DFT-PBEsol run on hexagonal titanium diboride (remark: doubtful) finished: resistivity from phonons at 300 K (in the basal plane) = 6.018 μΩ cm, resistivity from phonons at 300 K (along c) = 7.554 μΩ cm; vs experiment: resistivity = 9 μΩ cm (298 K), resistivity = 6.5 μΩ cm (single crystal, along c, 293 K)
DFT-r2SCAN run on hexagonal YB₂ (yttrium diboride) (P6/mmm, no. 191), at the lattice parameters of LuB₂ finished: resistivity from phonons at 300 K (in the basal plane) = 11.47 μΩ cm, resistivity from phonons at 300 K (along c) = 13.69 μΩ cm, electron-phonon coupling constant λ = 0.387, electrons' mean free path at 300 K = 11.64 nm; vs experiment: unstrained YB2 (P6/mmm): resistivity = 39 μΩ cm (single crystal, in the basal plane, 293 K), resistivity = 39 μΩ cm (300 K)
DFT-PBEsol run on AlB2-type NbB2 (P6/mmm), at 2 GPa finished: resistivity from phonons at 300 K (in the basal plane) = 8.350 μΩ cm, resistivity from phonons at 300 K (along c) = 8.090 μΩ cm, electron-phonon coupling constant λ = 0.675, electrons' mean free path at 300 K = 7.929 nm; vs experiment: NbB2 (AlB2 type, P6/mmm) at ambient pressure: resistivity = 32 μΩ cm (298 K); NbB2 (P6/mmm) at ambient pressure: resistivity = 12 μΩ cm (298 K, probably sintered sample), electron–phonon coupling constant = 0.36 (polycrystal, by McMillan's formula, McMillan formula from calorimetric Tc and Debye temperature)
DFT-r2SCAN run on BaAlSi (P-6m2) finished: resistivity from phonons at 300 K (in the basal plane) = 57.87 μΩ cm, resistivity from phonons at 300 K (along c) = 219.5 μΩ cm, electron-phonon coupling constant λ = 0.762, electrons' mean free path at 300 K = 3.055 nm
DFT-r2SCAN run on rhombohedral Y₂C (yttrium hypocarbide) (R3̄m, no. 166), at 6 GPa finished: resistivity from phonons at 300 K (in the basal plane) = 45.88 μΩ cm, resistivity from phonons at 300 K (along c) = 107.5 μΩ cm, electron-phonon coupling constant λ = 0.303, electrons' mean free path at 300 K = 3.810 nm; vs experiment: Y2C (R-3m) at ambient pressure: resistivity = 217 μΩ cm (polycrystal, 300 K)
DFT-PBEsol run on face-centered cubic elemental silver, (001) plane strained biaxially by +1.5%, remaining dimensions unchanged finished: resistivity from phonons at 300 K (in the basal plane) = 1.853 μΩ cm, resistivity from phonons at 300 K (along c) = 1.849 μΩ cm, electron-phonon coupling constant λ = 0.136, electrons' mean free path at 300 K = 47.35 nm; vs experiment: unstrained Ag (Fm-3m): resistivity = 1.59 μΩ cm (DC), resistivity = 1.6 μΩ cm (300 K), electron–phonon coupling constant = 0.1 (point-contact (transport-like) lambda, free-electron model, point-contact spectroscopy)
DFT-PBEsol run on IrO2 (P42/mnm), at 1.5 GPa finished: resistivity from phonons at 300 K (in the basal plane) = 6.834 μΩ cm, resistivity from phonons at 300 K (along c) = 11.14 μΩ cm, electron-phonon coupling constant λ = 0.156, electrons' mean free path at 300 K = 16.51 nm; vs experiment: IrO2 (rutile, P42/mnm) at ambient pressure: resistivity = 28 μΩ cm (single crystal, in the basal plane, 300 K, resistivity), resistivity = 49 μΩ cm (single crystal, along c, 300 K, resistivity)
DFT-PBEsol run on hexagonal ZrTaC₂ (P6̄m2, no. 187), at the lattice parameters of ZrWC₂ finished: resistivity from phonons at 300 K (in the basal plane) = 43.31 μΩ cm, resistivity from phonons at 300 K (along c) = 31.68 μΩ cm, electron-phonon coupling constant λ = 1.044, electrons' mean free path at 300 K = 2.994 nm
DFT-PBEsol run on trigonal Ag₂O (argentous oxide) (P3̄m1, no. 164), at the lattice parameters of Ti₂O finished: resistivity from phonons at 300 K (in the basal plane) = 16.96 μΩ cm, resistivity from phonons at 300 K (along c) = 15.32 μΩ cm, electron-phonon coupling constant λ = 0.380, electrons' mean free path at 300 K = 6.088 nm
DFT-PBEsol run on H-phase Ti₂CS finished: resistivity from phonons at 300 K (in the basal plane) = 13.86 μΩ cm, resistivity from phonons at 300 K (along c) = 17.01 μΩ cm, electron-phonon coupling constant λ = 0.114, electrons' mean free path at 300 K = 20.59 nm; vs experiment: resistivity = 52 μΩ cm (MAX phase, 300 K, residual resistivity ratio 2.3), resistivity = 52 μΩ cm (211 MAX phase, 300 K)
DFT-PBEsol run on SnSb (I4mm) finished: resistivity from phonons at 300 K (in the basal plane) = 8.320 μΩ cm, resistivity from phonons at 300 K (along c) = 58.09 μΩ cm, electron-phonon coupling constant λ = 0.501, electrons' mean free path at 300 K = 11.46 nm; vs experiment: SnSb (phase not stated): resistivity = 28.4 μΩ cm (298 K); SnSb (alloy, R-3m): electron–phonon coupling constant = 0.52 (by McMillan's formula, inverted McMillan formula)
DFT-PBEsol run on rock-salt yttrium monoselenide, biaxially strained by +1% in the (001) plane finished: resistivity from phonons at 300 K (in the basal plane) = 36.94 μΩ cm, resistivity from phonons at 300 K (along c) = 31.00 μΩ cm, electron-phonon coupling constant λ = 0.877, electrons' mean free path at 300 K = 3.173 nm
DFT-PBEsol run on CsCl-type ScRu, biaxially strained by +1% in the (001) plane (remark: doubtful: the k-mesh, or the interpolation on it, may be too coarse) finished: resistivity from phonons at 300 K (in the basal plane) = 8.271 μΩ cm, resistivity from phonons at 300 K (along c) = 8.948 μΩ cm, electron-phonon coupling constant λ = 0.445, electrons' mean free path at 300 K = 8.777 nm
DFT-PBEsol run on body-centered cubic wolfram, biaxially strained by -3% in the (001) plane finished: resistivity from phonons at 300 K (in the basal plane) = 4.742 μΩ cm, resistivity from phonons at 300 K (along c) = 5.174 μΩ cm, electron-phonon coupling constant λ = 0.331, electrons' mean free path at 300 K = 16.26 nm; vs experiment: unstrained W (Im-3m): resistivity = 5.5 μΩ cm (bulk value), resistivity = 5.6 μΩ cm (bulk), electron–phonon coupling constant = 0.29 (empirical value)
DFT-PBEsol run on shandite-type Ni₃Sn₂S₂ (R3̄m, no. 166), biaxially strained by +1.5% in the (0001) plane finished: resistivity from phonons at 300 K (in the basal plane) = 39.64 μΩ cm, resistivity from phonons at 300 K (along c) = 85.93 μΩ cm, electron-phonon coupling constant λ = 0.411, electrons' mean free path at 300 K = 5.861 nm; vs experiment: unstrained Ni3Sn2S2 (R-3m): resistivity = 40 μΩ cm (polycrystal, 98% dense, 300 K, Linseis LSR3-800)
DFT-r2SCAN run on 9R metallic lithium (R3̄m, no. 166) finished: resistivity from phonons at 300 K (in the basal plane) = 9.503 μΩ cm, resistivity from phonons at 300 K (along c) = 8.622 μΩ cm, electron-phonon coupling constant λ = 0.369, electrons' mean free path at 300 K = 11.51 nm; vs experiment: Li (bcc, Im-3m): resistivity = 8.5 μΩ cm, resistivity = 8.5 μΩ cm (273 K, limit for highest purity, annealed); Li (phase not stated): electron–phonon coupling constant = 0.4 (recommended thermodynamic lambda)